{"compound": "cubic BaZrO3", "space_group": "Pm-3m", "experiment": "smallest direct gap = 4.86 eV (cubic perovskite, UV-visible transmittance)", "method": "r2SCAN meta-GGA", "computed smallest direct band-gap energy Eg,dir [eV]": 3.93}
{"compound": "ordered Sc3Te0.5Se1.5", "space_group": "P2_1/m", "method": "r2SCAN meta-GGA", "modulus of rigidity [GPa]": 34, "Young's modulus E [GPa]": 87}
{"compound": "ordered Hg0.25Cd0.75Se", "space_group": "P-43m", "method": "a search for surface states (r2SCAN+rVV10)", "remark": "may differ on a face or cut of like energy", "computed extension of empty surface states into the gap from the conduction band edge [eV]": 0.00, "computed band gap narrowing due to occupied surface states [eV]": 0.00, "computed portion of the bandgap spanned by surface states [eV]": 0.00}
{"compound": "InAsS4", "space_group": "I-4", "method": "r2SCAN+rVV10", "depth of the hole polaron level [eV]": 0.52, "EST(h⁺) [eV]": 0.03}